Calculated properties

Formula & Space group & Method & Remark & Formation energy [eV/atom] & measured \\
\hline
TaCl$_{3}$ & C2/m & B3LYP & it relaxed far from the starting structure & -1.38 & TaCl3 (phase not stated): formation enthalpy -130.5 kcal/mol (298 K) \\
cubic RbBH4 & F-43m & r2SCAN0 & - & -0.46 & RbBH4 (Fm-3m): formation enthalpy -246 kJ/mol (298 K) \\
AuCl$_{3}$ & P2$_{1}$/c & vdW-DF2 & - & -0.47 & formation enthalpy -117.6 kJ/mol, or -0.3047 eV/atom (298.15 K) \\
LaCuOTe & P4/nmm & r2SCAN, corrected for spin-orbit coupling & - & -2.08 & - \\
Cr$_{2}$SiO$_{4}$ & Fddd & r2SCAN+D4 & - & -2.40 & - \\
tetrahedrite Cu$_{12}$Sb$_{4}$S$_{13}$ & - & BLYP & - & -0.26 & formation enthalpy -929 kJ/mol (at 298 K, by electromotive force measurements) \\
eta-TiNi$_{3}$ & - & r2SCANh & - & -0.46 & formation enthalpy -140 kJ/mol (D024) \\
GdCd$_{4}$O(BO$_{3}$)$_{3}$ & Cm & vdW-DF3-opt2 & - & -2.16 & - \\
β-NiAl & - & r2SCAN+rVV10 & - & -0.67 & formation enthalpy -118.5 kJ/mol (β) \\
orthorhombic Mo$_{2}$C & - & rVV10 & - & -0.06 & formation enthalpy -52.3 kJ/mol (orthorhombic, 298 K) \\
vacancy-ordered double perovskite Cs2TeBr6 & Fm-3m & rVV10 & - & -1.12 & - \\
α-Ti$_{3}$AlC$_{2}$ & - & r2SCAN+rVV10 & - & -0.90 & - \\
Tl2Cd2(SO4)3 & P213 & revPBE & - & -1.20 & - \\
Sc2Al & P63/mmc & SCAN & - & -0.37 & - \\
calciotantite (CaTa$_{4}$O$_{11}$) & - & B3LYP & - & -3.25 & - \\
γ-TiAl & P4/mmm & r2SCAN+D3 & - & -0.45 & formation enthalpy -72.7 kJ/mol \\